Computed values

CIPS (CuInP2S6) (No. 9) was studied in r²SCAN+rVV10, where its depth of the in-gap state of the self-trapped hole equals 1.22 eV and its self-trapped hole (STH) binding energy equals 0.62 eV.

SrB2O4(010) surface (No. 60) was studied in DFT-r2SCAN, where its specific surface energy equals 0.76 J/m².

LuTiSi (No. 129) was studied in DFT-r2SCAN, where its shear modulus G equals 64 GPa and its modulus of elasticity equals 159 GPa.

AgCuHgSnTe4 (No. 82) was studied in DFT-HSE06, where its computed direct gap E_g^dir equals 0.26 eV and its bandgap calculated with spin–orbit coupling (SOC) equals 0.00 eV.

La2NiSi (Amm2) was studied in DFT-r2SCAN, where its density ρ equals 6.26 g/cm^3, its energy relative to competing phases equals 33 meV per atom, its cohesion energy equals 4.87 eV atom⁻¹ and its Fermi-level density of states equals 0.66 per eV per atom.

Within G0W0@r²SCAN, zinc-blende BePo (F-43m) is found to have a bandgap calculated with G0W0 of 2.67 eV.

Within r²SCAN+U, KAgO (No. 139) is found to have a mean atomic volume of 22.0 Å³ per atom. Experiment gives it a volume of 22.40 Å³/atom (diffraction).

Within DFT-r2SCAN, Mg2CuZn (Cmcm) is found to have a shear modulus G of 40 GPa and a modulus of elasticity of 100 GPa.

Within DFT (LDA), orthorhombic V2C is found to have a mean atomic volume of 10.4 Å³ per atom. In experiments on it, the volume is 10.99 Å³/atom (diffraction).

Within DFT-r2SCAN, Fe3Co3Sn2 (No. 47) is found to have a mean E_vac for a set of vacancies of 0.36 eV.

SrAg9Zn2 (I41/amd) was studied in DFT-r2SCAN, where its bulk elastic modulus equals 82 GPa.

Within DFT-r2SCAN, NaBa2OsO6 (No. 225) is found to have a density ρ of 6.84 g/cm^3, an energy relative to competing phases of -81 meV per atom, a cohesion energy of 5.24 eV atom⁻¹ and a Fermi-level density of states of 0.38 per eV per atom.

Within DFT-r2SCAN, As2TeSe2(010) surface (No. 14) is found to have a r2SCAN E_ads(CH4, molecular) of -0.08 eV.

Ag5Ga2(31-2) surface (No. 15) was studied in DFT-r2SCAN, where its specific surface energy equals 0.78 J/m².

L21 Ru2TiSi(110) surface was studied in DFT-r2SCAN (remark: on (110), O next to Ti, H to Ru and Ti), where its H2O dissociation barrier relative to the adsorbed molecule at the r2SCAN level equals 0.41 eV and its r2SCAN saddle-point energy for H2O dissociation equals -0.53 eV.

Within DFT-r2SCAN, LaPdSn(11-24) surface (No. 194) (remark: perhaps lowered by a distortion) is found to have a specific surface energy of 0.90 J/m².

Within DFT-r2SCAN, Mn2FeAl (No. 44) is found to have a lowest antisite pair formation energy of 0.33 eV.

LiBa4Bi3O11 (No. 38) was studied in DFT-r2SCAN, where its mean atomic volume equals 17.1 Å³ per atom.

Within DFT-r2SCAN, MgHf16Zr16N32 (R3m) (no spin) is found to have a ΔE_f of -1.73 eV atom⁻¹.

Within r²SCAN+rVV10, Ca3NF3 (Pm-3m) is found to have a mean atomic volume of 15.4 Å³ per atom.

Within DFT-r2SCAN, Mo as a dilute alloying solute in V3SiC (No. 63) is found to have a Mo solution energy E_sol of 0.32 eV, an enthalpy of dissolution per Mo atom at saturation of 0.56 eV and a Mo impurity relaxation volume Ω_rel of 2.7 Å³.

Within DFT-r2SCAN, ZrTi5N4 (No. 12) is found to have a density ρ of 5.39 g/cm^3, an energy relative to competing phases of 85 meV per atom, a cohesion energy of 6.41 eV atom⁻¹ and a Fermi-level density of states of 0.50 per eV per atom.

Within r²SCAN+rVV10, Ca2InCl5 (No. 14) is found to have a ΔE_f of -2.35 eV atom⁻¹.

CaIn2S4 (Imma) was studied in DFT-r2SCAN, where its ΔE_f equals -1.21 eV atom⁻¹.

The (32-51) surface of Mg4Zn12TeS15 (R3m) was studied in DFT-r2SCAN (remark: perhaps lowered by a distortion), where its specific surface energy equals 0.73 J/m².

Hf2ZrN4 (No. 63) was studied in r²SCAN, harmonic, where its r2SCAN-calculated lowest optical vibrational frequency at Γ (minus sign for imaginary modes) equals 47 cm^-1, its highest zone-centre mode frequency from r²SCAN, neglecting LO–TO splitting equals 718 cm^-1, its r2SCAN minimum phonon frequency ω_min over cell-doubling modes (< 0 if imaginary) equals 36 cm^-1, its r2SCAN most negative phonon frequency (0 if no imaginary modes) equals 0 cm^-1, its maximum phonon energy ħω_max (r²SCAN) equals 736 cm^-1 and its average phonon frequency (r2SCAN) equals 362 cm^-1.

Ca2LaTaO6 (Pc) was studied in DFT-HSE06, where its computed direct gap E_g^dir equals 5.92 eV and its bandgap calculated with spin–orbit coupling (SOC) equals 5.72 eV.

Within r²SCAN+rVV10, TmAl3(BO3)4 (R32) is found to have a ΔE_f of -3.14 eV atom⁻¹.

Sr24V15O60(AsO4) (No. 160) was studied in DFT-HSE06, where its bandgap calculated with spin–orbit coupling (SOC) equals 5.28 eV.

Within DD-r²SCANH with spin-orbit coupling, Mg2TeS (I-42d) is found to have a DD-r2SCANH minimum direct gap minus fundamental gap of 0.00 eV.

Within DFT-r2SCAN, La4Pt3Ga (Pmm2) is found to have a mean atomic volume of 26.0 Å³ per atom.

Within DFT-r2SCAN, Ag8Zn3Sc4TiF28(010) surface (No. 6) is found to have a specific surface energy of 0.43 J/m².